DFT results

| Compound | Space group | experiment | Method | Volume [Å³/atom] |
|---|---|---|---|---|
| Ga3InPd | #11 | - | DFT-r2SCAN | 18.3 |
| IrNi | #59 | - | DFT-r2SCAN | 12.6 |
| Ca2Ir2Sb | C2/c | - | DFT-r2SCAN | 22.0 |
| molybdenum phosphide (MoP) | #187 | volume 14.35 Å³/atom (diffraction) | DFT-r2SCAN | 14.4 |
| InCu2YBa2O7 | #123 | - | r²SCAN+U | 14.2 |
| In3Zn2Ba3 | #63 | - | DFT-r2SCAN | 32.1 |
| RhPd3Te8 | #12 | - | r²SCAN+rVV10 | 24.4 |
| BiPd12Ca3 | #123 | - | DFT-r2SCAN | 17.1 |
| Ni2V3N | #213 | - | DFT-r2SCAN | 10.7 |
| copper(II) tantalate (CuTa2O6) | #44 | - | r²SCAN+U | 12.1 |
| Cr5KTe8 | #12 | - | r²SCAN+rVV10 | 26.9 |
| GdSn2 | Cmcm | - | DFT-r2SCAN | 26.8 |
| KNOF2 | #62 | - | DFT-r2SCAN | 15.7 |
| GaAtCl | #12 | - | r²SCAN+rVV10 | 34.9 |
| Mn6ZrGe6 | #191 | volume 14.27 Å³/atom (diffraction) | DFT-r2SCAN | 14.1 |
| Ca3AsBr2Cl | #123 | - | r²SCAN+rVV10 | 28.4 |